Q: What does r²SCAN give for the (001) surface of FeBeSi [I4mm] (no spin) (remark: may be polar)?
A: The γ<sub>surf</sub> is 2.54 J m-2.

Task: estimate the r²SCAN result for TmScCr<sub>4</sub>Si<sub>4</sub> [#123] (remark: 4f moments left out).
Answer: total magnetic moment per atom 0.00 μB per atom

Task: estimate the r²SCAN result for CsMgFeH7 [C2].
Answer: average E<sub>des</sub> (full H<sub>2</sub> desorption) 0.66 eV per molecule and theoretical weight loss on complete H<sub>2</sub> release 3.21 %

Q: What does r²SCAN give for FeNi<sub>3</sub> [#194]?
A: The modulus of rigidity (G) is 104 GPa and the Young modulus is 269 GPa.

Q: What does r2SCAN+rVV10 give for RuSbTe<sub>4</sub> [#194]?
A: The ρ is 7.30 g/cc, the formation energy with respect to competing phases is 247 meV atom⁻¹, the E<sub>coh</sub> per atom is 3.26 eV per atom and the DOS at the Fermi level is 0.69 per eV per atom.

Q: What does r²SCAN give for MnIrAl [#139]?
A: The heat of formation is -0.70 eV per atom.

Q: What does r²SCAN give for Cs<sub>5</sub>GeO<sub>3</sub>(NH)(NH<sub>2</sub>) [#12]?
A: The compression modulus is 20 GPa.

Task: estimate the r2SCAN+rVV10 result for Nb5ZnGa3 [P63/mcm] (no spin).
Answer: compression modulus 175 GPa

Q: What does GGA-PBEsol give for KSr<sub>5</sub>Ti<sub>4</sub>V<sub>2</sub>N<sub>12</sub> [#99]?
A: The compression modulus is 122 GPa.

Q: What does r²SCAN give for In<sub>2</sub>Ge<sub>3</sub>N<sub>4</sub> [#11]?
A: The heat of formation is 0.01 eV per atom.

Task: estimate the r2SCAN+rVV10 result for PtIn2GeS5 [C2/m].
Answer: theoretical band gap 1.10 eV

Task: estimate the DD-r2SCANH with spin-orbit coupling result for PbWS<sub>4</sub> [#88].
Answer: E<sub>g</sub>^dir − E<sub>g</sub> (DD-r2SCANH) 0.15 eV

Task: estimate the r²SCAN result for the (110) surface of half-Heusler TiIrAs [F-43m].
Answer: γ<sub>surf</sub> 1.90 J m-2

Task: estimate the HSE06+D3 result for Cr<sub>2</sub>Sn<sub>2</sub>S<sub>5</sub> [#62].
Answer: total magnetic moment per atom 0.00 μB per atom

Q: What does r²SCAN give for La<sub>3</sub>Sn [#194]?
A: The ρ is 6.88 g/cc, the formation energy with respect to competing phases is 18 meV atom⁻¹, the E<sub>coh</sub> per atom is 4.29 eV per atom and the DOS at the Fermi level is 1.18 per eV per atom.

Experimentally, CuBS2 (I-42d) has a band gap of 3.61 eV (powder, UV-Vis diffuse reflectance).
Q: What does HSE give for CuBS<sub>2</sub> [#111]?
A: The theoretical minimum vertical gap between the valence and conduction bands is 2.77 eV.

Task: estimate the r²SCAN result for TiGe<sub>3</sub>N<sub>5</sub> [#62].
Answer: cell volume per atom 15.5 A^3/atom

Task: estimate the r2SCAN+U result for Co<sub>2</sub>Fe<sub>6</sub>VO<sub>8</sub>(PO<sub>4</sub>)<sub>3</sub> [#5].
Answer: heat of formation -2.00 eV per atom

Q: What does r²SCAN give for Cr<sub>5</sub>Po<sub>2</sub>Te<sub>6</sub> [#164]?
A: The total magnetic moment per atom is 1.12 μB per atom.

Task: estimate the r2SCAN+rVV10 result for Te<sub>2</sub>O<sub>4</sub>I [#2].
Answer: total magnetic moment per atom 0.00 μB per atom

Q: What does r2SCAN+rVV10 give for FeScSe<sub>3</sub> [#2]?
A: The heat of formation is -1.14 eV per atom.

Q: What does HSE give for Ca<sub>2</sub>Ge (dicalcium germanide) [#225]?
A: The theoretical minimum vertical gap between the valence and conduction bands is 1.08 eV.

Q: What does r²SCAN give for CaNi3Se4 [C2/m]?
A: The maximum atomic magnetic moment μ<sub>max</sub> is 1.28 μ_B, the μ<sub>0M</sub> is 0.00 T and the absolute DOS spin polarization at E<sub>F</sub> is 0.00 %.

Q: What does HSE give for Ba<sub>2</sub>Sr<sub>2</sub>MnFeTaWO<sub>12</sub> [#146]?
A: The theoretical minimum vertical gap between the valence and conduction bands is 2.17 eV.

Task: estimate the r2SCAN+rVV10 result for Sb<sub>2</sub>Se<sub>2</sub>S [#164].
Answer: ρ 5.42 g/cc, formation energy with respect to competing phases 27 meV atom⁻¹ and E<sub>coh</sub> per atom 3.09 eV per atom

Task: estimate the r²SCAN result for Cu<sub>2</sub>HfO<sub>5</sub> [#4].
Answer: ρ 7.49 g/cc, formation energy with respect to competing phases 139 meV atom⁻¹ and E<sub>coh</sub> per atom 5.22 eV per atom

Task: estimate the r²SCAN result for Sr2AlSbO5 [I4/mmm].
Answer: ρ 4.74 g/cc, formation energy with respect to competing phases 163 meV atom⁻¹ and E<sub>coh</sub> per atom 5.28 eV per atom

Q: What does r2SCAN+rVV10 give for Li<sub>25</sub>CaBi<sub>9</sub> [#193]?
A: The heat of formation is -0.63 eV per atom.

Measurements on ZnSnSb2 (I-42d) find a density of 5.752 g/cm³ (chalcopyrite, X-ray).
Q: What does r2SCAN+rVV10 give for chalcopyrite-type zinc tin antimonide?
A: The ρ is 5.72 g/cc, the formation energy with respect to competing phases is -41 meV atom⁻¹ and the E<sub>coh</sub> per atom is 2.77 eV per atom.

When Si3N4 (P63/m) is measured, the volume is 10.39 Å³/atom (200 K, diffraction).
Q: What does r²SCAN give for Si<sub>3</sub>N<sub>4</sub> (silicon nitride) [#62]?
A: The cell volume per atom is 8.5 A^3/atom.

Task: estimate the r²SCAN result for ordered CoGa<sub>0.5</sub>Al<sub>0.5</sub> [#123].
Answer: compression modulus 184 GPa

Q: What does r2SCAN+rVV10 give for the (001) surface plane of HgMn<sub>3</sub>Te<sub>4</sub> [#115]?
A: The γ<sub>surf</sub> is 0.26 J m-2.